Bi2Te3, sheet, +1% biaxial strain in its plane / PET-OMat-S+D3(BJ) (machine-learned potential) (remark: without LO-TO splitting) / top optical phonon: 143 cm-1
rhombohedral AlBN2 (space group R3m, rhombohedral) / PBEsol (remark: without LO-TO splitting) / top optical phonon: 1022 cm-1
Hf2ZrVN4 (space group Cmmm) / PET-OMat-S (machine-learned potential) (remark: without LO-TO splitting) / top optical phonon: 581 cm-1
rhombohedral Ru4GeSi3 (space group R3, rhombohedral), +2% isotropic strain within the (0001) plane / r²SCAN (remark: without LO-TO splitting) / top optical phonon: 416 cm-1
orthorhombic Sr2BiTaO6 (space group Pmm2, orthorhombic) / PBEsol (remark: without LO-TO splitting) / top optical phonon: 776 cm-1
monoclinic ScLuF6 (space group P2/m, monoclinic) / r²SCAN (remark: without LO-TO splitting) / top optical phonon: 518 cm-1
CuInSe2 (space group P-4m2) / WC (remark: without LO-TO splitting) / top optical phonon: 208 cm-1; vs measured: CuInSe2 (I-42d): highest zone-centre phonon = 212 cm⁻¹ (unpolarised far-infrared reflectivity)
hexagonal InGaS2 (space group P63mc, hexagonal), fixed InGaSe2 cell / PET-OMat-S+D3(BJ) (machine-learned potential) (remark: without LO-TO splitting) / top optical phonon: 286 cm-1